First-principles data

Task: estimate the mBEEF result for Ga2Al4P3As3 (space group P3m1).
Answer: hole conductivity effective mass (directional harmonic mean) 0.347 mₑ

Q: What does GGA-PBEsol give for Sr2Pd3Ge (space group R-3m)?
A: The B_0 is 89 GPa.

Q: What does TASK give for C2H2O4 (oxalic acid) (space group P21/c) (external pressure of 2 GPa)?
A: The calculated lowest direct band-gap energy E_dir is 4.177 eV.

Q: What does HSE give for Mg2CdTeO6 (space group R3) (remark: doubtful)?
A: The hole conductivity effective mass (directional harmonic mean) is 1.906 mₑ.

Q: What does MACE-MPA-0 (machine-learned potential) give for MgAl2Te4 (space group P4/nbm)?
A: The atomic volume is 30 Å³ per atom.

Q: What does PBE0 give for LiVF6 (space group Fm-3m)?
A: The calculated E_gap is 5.6 eV.

Q: What does GGA-PBEsol give for In4AlPSb4 (space group R3m)?
A: The density of states within about 0.2 eV of the Fermi energy is 0.048 states/eV per atom.

Q: What does Stillinger-Weber (force field) give for Zn3SSe2 (space group P31m)?
A: The atomic volume is 22 Å³ per atom.

Q: What does LDA give for NbSe2 (niobium diselenide) (space group R-3m) (remark: without LO-TO splitting)?
A: The maximum zone-center phonon frequency (no LO-TO splitting) is 317 1/cm.

Task: estimate the mTASK result for MgCd3S2Se2 (space group R3m) (+2% equibiaxial strain in (0001)).
Answer: calculated lowest direct band-gap energy E_dir 1.603 eV

Q: What does WC give for Lu3Zr (space group Pm-3m)?
A: The density of states within about 0.2 eV of the Fermi energy is 1.442 states/eV per atom.

Task: estimate the r²SCAN result for VRuPtAu (space group Pmmm) (+1.5% equibiaxial strain in (100)) (remark: doubtful).
Answer: a 3.749 Å, length of lattice vector b 3.927 Å, cell length c 4.107 Å, theoretical density 14.94 g/cc, ⟨d_NN⟩ 2.715 Å and shortest V–X distance (X in the first shell) 2.715 Å

Task: estimate the r²SCAN result for TiS (titanium monosulfide) (space group P63/mmc) (-3.6% uniaxial deformation along [1-100]).
Answer: density of states within about 0.2 eV of the Fermi energy 0.479 states/eV per atom, ⟨v_F⟩ 2.887 10⁵ m/s, strain energy 8.937 meV/atom and uniaxial stress (+ tensile, − compressive) -6.375 GPa

Task: estimate the SCAN result for ZrTaAg (space group P4/nmm).
Answer: density of states within about 0.2 eV of the Fermi energy 0.820 states/eV per atom

Task: estimate the HSE result for Nb2Ni4Al3Ge3 (space group I4/mmm) (external pressure of 10 GPa).
Answer: calculated E_gap 0.0 eV

Q: What does SOGGA11 give for MoRhPt2Al4 (space group P4mm)?
A: The atomic volume is 14 Å³ per atom.

Q: What does HSE give for KSnAs (space group R3m)?
A: The calculated lowest direct band-gap energy E_dir is 1.061 eV.

Q: What does rVV10 give for SiGeS4 (space group P21)?
A: The Hill-averaged shear modulus G_H is 9.59 GPa, the Young's modulus E in the Hill approximation is 24.69 GPa, the highest Γ-point phonon frequency of the simulation cell is 535.1 1/cm, the mixing enthalpy with respect to P21/c SiS2 and P21/c GeS2 is 0.306 meV/atom and the ν_H is 0.287.

Q: What does HSE give for SrHfF6 (space group R-3m)?
A: The calculated E_gap is 9.0 eV.

Q: What does PET-OMAD-S+D3(BJ) (machine-learned potential) give for Li2SiS3 (space group Cmc21) (external pressure of 6 GPa)?
A: The atomic volume is 16 Å³ per atom.

Q: What does GGA-PBEsol give for Ga2PbBr6 (space group R3) (-4.5% equibiaxial strain in (0001))?
A: The calculated lowest direct band-gap energy E_dir is 2.619 eV.

Q: What does r2SCAN+SOC give for Li2AlIrO4 (space group P2/m) (-2% biaxial strain in the (100) plane)?
A: The strain energy is 9.632 meV/atom and the average in-plane normal stress (+ tensile, − compressive) is -8.822 GPa.

Q: What does GGA-PBEsol give for Ta2AsP3 (space group P1)?
A: The transverse sound velocity v_t of the polycrystalline aggregate is 3.559 km/s and the θ_D from the mean sound velocity is 464.0 K.

Task: estimate the r²SCAN result for spinel MgSc2Se4 (space group Fd-3m).
Answer: atomic volume 25 Å³ per atom

Q: What does r2SCAN+D3(BJ)-ATM give for VZn3 (space group P63/mmc)?
A: The atomic volume is 14 Å³ per atom.
In the lab, VZn3 (Pm-3m) shows a volume of 14.24 Å³/atom (diffraction).

Q: What does HISS give for MgPb2SSe2 (space group Cmc21)?
A: The atomic volume is 27 Å³ per atom.

Q: What does GGA-PBEsol give for In2GaAlP4 (space group Cm) (-1.2% equibiaxial strain in (100))?
A: The strain energy is 3.279 meV/atom and the average in-plane normal stress (+ tensile, − compressive) is -1.953 GPa.

Q: What does r²SCAN give for Be2SeTe (space group P-4m2)?
A: The total (electronic + ionic) dielectric constant is 8.

Q: What does GGA-PBEsol give for Pt2CuIn (space group Cmmm)?
A: The theoretical density is 15.46 g/cc, the ⟨d_NN⟩ is 2.746 Å, the a is 5.671 Å, the length of lattice vector b is 7.362 Å, the cell length c is 2.926 Å and the mean distance between the indium site and the 12 closest atoms is 2.791 Å.

Q: What does HSE give for Pb4SeTe3 (space group P4/mmm)?
A: The atomic volume is 33 Å³ per atom.

Task: estimate the HSE result for CsKH2S2 (space group Pm) (+2% biaxial strain parallel to (100), zero out-of-plane strain).
Answer: calculated E_gap 4.0 eV

Task: estimate the HSE result for In7PAs6 (space group R3m) (external pressure of 6 GPa).
Answer: calculated E_gap 1.0 eV